CsBa2SnS4Cl in P21/c
functional: DFT (PBE)
lattice constant a: 10.075 Å
lattice constant c: 12.780 Å
cell angle β: 91.16 degrees

Ti3O5(OH)2 in C2/m
functional: r2SCAN+rVV10
lattice constant a: 15.793 Å
lattice constant b: 3.724 Å
lattice constant c: 9.412 Å
cell angle β: 98.29 degrees

zinc-blende BP
functional: r2SCANh
lattice constant a: 4.530 Å
expt.: a = 4.537 Å (zinc blende)

AuCl3 in P2_1/c
functional: HSEsol
lattice constant a: 6.828 Å
lattice constant b: 11.162 Å
lattice constant c: 6.624 Å
cell angle β: 114.85 degrees
expt.: a = 6.57, b = 11.04, c = 6.44 Å (X-ray cell quoted from Acta Cryst. 11, on the paper's own axes)

Ag2Mo2O7 in P-1
functional: revPBE
remark: it relaxed far from the starting structure
lattice constant a: 7.126 Å
lattice constant b: 11.329 Å
lattice constant c: 9.250 Å
cell angle α: 104.36 degrees
cell angle β: 94.36 degrees
cell angle γ: 117.01 degrees
expt.: a = 6.095, b = 7.501, c = 7.681 Å (single crystal, single-crystal XRD, on the paper's own axes)

K2NiF4-type Sr2RuO4
functional: PBE0
lattice constant a: 3.874 Å
lattice constant c: 12.701 Å
expt.: a = 3.864, c = 12.716 Å (diffraction)

CsLu7Se11 in Cmce
functional: HSEsol
lattice constant a: 15.863 Å
lattice constant b: 13.793 Å
lattice constant c: 19.421 Å
expt.: a = 15.849, b = 13.858, c = 19.509 Å (293 K, diffraction, on the paper's own axes)

MnGeAs2 in I-42d
functional: r2SCAN meta-GGA
lattice constant a: 5.826 Å
lattice constant c: 11.073 Å

Heusler Ru2MnSi
functional: HSE06+D3
lattice constant a: 5.820 Å
expt.: a = 5.887 Å (powder)

fluorite-type LuH2
functional: r2SCAN+rVV10
lattice constant a: 4.976 Å
expt.: a = 5.036 Å (face-centred cubic (fluorite type), powder, X-ray diffraction refinement)

orthopyroxene-type MnGeO3
functional: PBE+D3
remark: D3 may have made this false
lattice constant a: 5.479 Å
lattice constant b: 19.387 Å
lattice constant c: 9.261 Å
expt.: a = 5.437, b = 19.245, c = 9.228 Å (diffraction, on the paper's own axes)

orthorhombic PbBr2
functional: optB88-vdW
lattice constant a: 8.058 Å
lattice constant b: 4.766 Å
lattice constant c: 9.693 Å
expt.: a = 8.059, b = 4.732, c = 9.54 Å (diffraction, on the paper's own axes)

rock-salt ThC in Fm-3m
functional: DFT (PBE)
lattice constant a: 5.348 Å
expt.: a = 5.34 Å (fcc)

rutile MnF2 in P42/mnm
functional: MS2
lattice constant a: 4.881 Å
lattice constant c: 3.312 Å
expt.: a = 4.873, c = 3.31 Å (rutile)

La3S4 in I-43d
functional: vdW-DF3-opt2
lattice constant a: 8.673 Å
expt.: a = 8.7 Å (diffraction)

cooperite (PtS)
functional: PBE0
lattice constant a: 3.508 Å
lattice constant c: 6.059 Å
expt.: a = 3.47, c = 6.11 Å (cooperite, tetragonal)

CuP2 in P2_1/c
functional: AM05
lattice constant a: 5.741 Å
lattice constant b: 4.758 Å
lattice constant c: 7.429 Å
cell angle β: 112.83 degrees
expt.: a = 5.8, b = 4.806, c = 7.526 Å (X-ray diffraction, on the paper's own axes)

CsYCdSe3 in Cmcm
functional: MS2
lattice constant a: 4.259 Å
lattice constant b: 16.125 Å
lattice constant c: 11.093 Å
expt.: a = 4.239, b = 15.819, c = 11.064 Å (153 K, diffraction, on the paper's own axes)

Cs3Cu2I5 in Pnma
functional: DFT (PBE)
lattice constant a: 10.477 Å
lattice constant b: 11.864 Å
lattice constant c: 14.738 Å
expt.: a = 10.174, b = 11.653, c = 14.362 Å (diffraction, on the paper's own axes)

rock-salt MnO
functional: r2SCAN+D4
lattice constant a: 4.403 Å
expt.: a = 4.445 Å (rock-salt, listed as Mn1-xO)

Na7Co2O6 in C2/c
functional: HSE06+D3
lattice constant a: 14.146 Å
lattice constant b: 5.662 Å
lattice constant c: 10.487 Å
cell angle β: 106.11 degrees

BaSm2Ti4O12 in Pm
functional: HSEsol
lattice constant a: 12.065 Å
lattice constant b: 7.544 Å
lattice constant c: 22.179 Å
cell angle β: 90.38 degrees

α-Co2Si
functional: rVV10
lattice constant a: 4.904 Å
lattice constant b: 3.728 Å
lattice constant c: 7.071 Å
expt.: a = 4.906, b = 3.729, c = 7.09 Å (powder, Guinier X-ray diffraction, on the paper's own axes)

Be2C in Fm-3m
functional: AM05
lattice constant a: 4.313 Å
expt.: a = 4.35 Å (CaF2 type)

AuCu3-type YPd3
functional: r2SCAN+D4
lattice constant a: 4.083 Å
expt.: a = 4.076 Å (ordered Cu3Au type)

Ag2In2GeSe6 in Cc
functional: LAK
lattice constant a: 13.151 Å
lattice constant b: 7.766 Å
lattice constant c: 13.106 Å
cell angle β: 109.24 degrees
expt.: a = 12.692, b = 7.492, c = 12.644 Å (on the paper's own axes)

NbMn2 in P63/mmc
functional: optB88-vdW
lattice constant a: 4.799 Å
lattice constant c: 7.906 Å
expt.: a = 4.86, c = 7.96 Å (MgZn2 type (C14))

NaInO2 in R-3m
functional: BEEF-vdW
lattice constant a: 3.295 Å
lattice constant c: 16.611 Å
expt.: a = 3.235, c = 16.35 Å (CsCl2I type)

β-K3AlF6
functional: HSEsol
lattice constant a: 13.212 Å
lattice constant c: 8.529 Å

euclase (BeAlSiO4(OH))
functional: vdW-DF3-opt2
lattice constant a: 4.648 Å
lattice constant b: 14.363 Å
lattice constant c: 4.800 Å
cell angle β: 100.20 degrees
expt.: c = 4.633 Å (euclase, monoclinic, single crystal, 300 K, P21/a setting, single-crystal XRD, on the paper's own axes)

ThOSe in P4/nmm
functional: PBE0
lattice constant a: 4.018 Å
lattice constant c: 7.055 Å
expt.: a = 4.038, c = 7.03 Å (PbFCl type)

fluorite-type AuGa2
functional: RPBE
lattice constant a: 6.281 Å
expt.: a = 6.075 Å (fluorite type)